Computed values

1. NbMoN<sub>2</sub> (space group P6<sub>3</sub>/mmc): DFT-PBEsol (remark: without LO-TO splitting) highest-frequency Γ mode without LO–TO splitting 624 cm-1
2. ordered Ga<sub>0.5</sub>Al<sub>0.5</sub>N (space group P4/mmm), -1.2% equibiaxial strain in (001): DFT-PBEsol theoretical bandgap 1.1 eV
3. ordered Hf<sub>0.75</sub>Zr<sub>0.25</sub>N (space group P-6m2): DFT-PBEsol second-order elastic constant C<sub>44</sub> 139.4 GPa, Poisson's ratio from the Hill-averaged bulk and shear moduli 0.240, longitudinal acoustic velocity (polycrystalline average) 6.418 km/s, shear sound speed (polycrystalline) 3.756 km/s, elastic Debye temperature θ<sub>D</sub> 549.1 K
4. iridium(IV) oxide (space group P4<sub>2</sub>/mnm): BLYP DOS within ~0.2 eV of E<sub>F</sub> 0.555 states/eV per atom
5. Ag (space group Fm-3m): PET-OMat-S (machine-learned potential) V/N 18 Å³ per atom [measured: volume = 17.06 Å³/atom (diffraction)]
6. ScYAlN<sub>3</sub> (space group P3m1): r2SCAN+rVV10 V/N 11 Å³ per atom
7. antifluorite dipotassium telluride: DFT-r2SCAN (remark: doubtful) m<sub>h</sub>* (harmonic average over directions) 7.775 m0
8. c-boron monophosphide, -4.5% biaxial (111) strain at constant perpendicular cell length: DFT-r2SCAN theoretical E<sub>g</sub> (direct) 2.934 eV [measured: BP (F-43m): smallest direct gap = 4.25 eV (film, photo- and electroreflectance)]
9. AlCu (space group P4/nmm), keeping the TiCu lattice: LAK DOS within ~0.2 eV of E<sub>F</sub> 0.273 states/eV per atom, average electron speed at the Fermi level 8.138 10⁵ m/s
10. InAl<sub>2</sub>P<sub>2</sub>N (space group P3m1): HSEsol theoretical E<sub>g</sub> (direct) 0.703 eV
11. A15 V3Sn (space group Pm-3n): DFT-PBE DOS within ~0.2 eV of E<sub>F</sub> 1.495 states/eV per atom
12. ordered Sc<sub>0.5</sub>In<sub>0.5</sub>N (space group P4/mmm): PET-OMAD-S (machine-learned potential) second-order elastic constant C<sub>44</sub> 117.7 GPa, Poisson's ratio from the Hill-averaged bulk and shear moduli 0.236, longitudinal acoustic velocity (polycrystalline average) 7.173 km/s, shear sound speed (polycrystalline) 4.215 km/s, elastic Debye temperature θ<sub>D</sub> 608.9 K
13. common salt, -0.8% uniaxial deformation along [110]: DFT-PBEsol V/N 22 Å³ per atom [measured: unstrained NaCl (Fm-3m): volume = 21.99 Å³/atom (293 K, diffraction)]
14. zinc-blende InP (space group F-43m), -0.75% biaxial strain in the (001) plane: DFT (LDA) effective mass of electrons 0.04 m0 [measured: unstrained InP (F-43m): electron mass = 0.079 m_e (band edge)]
15. Ti<sub>2</sub>Mo (space group P-3m1): PET-MAD-S 1.6 (machine-learned potential) heat of formation -0.1 eV per atom
16. Cu (space group Fm-3m), +1.6% biaxial strain in the (001) plane: GFN1-xTB (tight binding) E<sub>strain</sub> 0.810 meV/atom, average in-plane stress (tensile positive) 0.539 GPa
17. FeSeS (space group P2<sub>1</sub>2<sub>1</sub>2), periodic 2/2 multilayer: PET-OMat-S (machine-learned potential) heat of formation -0.4 eV per atom
18. zinc-blende CdTe (space group F-43m), +1.6% uniaxial strain along [110]: WC theoretical bandgap 0.6 eV [measured: unstrained CdTe (sphalerite, F-43m): band gap = 1.5 eV (at Γ)]
19. magnesium germanium nitride (space group R3m), -1.5% equibiaxial strain in (0001): PBE0@PBE theoretical bandgap 2.3 eV [measured: MgGeN2 (Pna21): band gap = 4.28 eV (film, optical transmittance)]
20. ordered Mg<sub>0.5</sub>Zn<sub>0.5</sub>O (space group P4/mmm), -1.2% equibiaxial strain in (001): PET-OMat-S (machine-learned potential) E<sub>strain</sub> 2.281 meV/atom, average in-plane stress (tensile positive) -3.144 GPa
21. brucite MgH<sub>2</sub>O<sub>2</sub>: GLLB-SC m<sub>h</sub>* (harmonic average over directions) 1.767 m0
22. sphalerite (zinc monosulfide): DFT-PBEsol (remark: without LO-TO splitting) highest-frequency Γ mode without LO–TO splitting 281 cm-1 [measured: highest zone-centre phonon = 277.5 cm⁻¹ (16 K, Raman scattering)]
23. cubic titanium(II) hydride, -1.5% equibiaxial strain in (001): DFT-r2SCAN in-plane ρ<sub>0</sub> × λ (⊥ c) 13.82 10⁻¹⁶ Ω m², ρ<sub>0λ</sub> along c 13.94 10⁻¹⁶ Ω m², average in-plane stress (tensile positive) 1.228 GPa
24. columbium, +1.5% equibiaxial strain in (001): DFT (LDA) (remark: doubtful) E<sub>strain</sub> 5.804 meV/atom